ThO2 (Fm-3m); HSE; incompressibility: 204 GPa; vs experiment: bulk modulus 193 GPa (single crystal, 298 K, from ultrasonic single-crystal constants)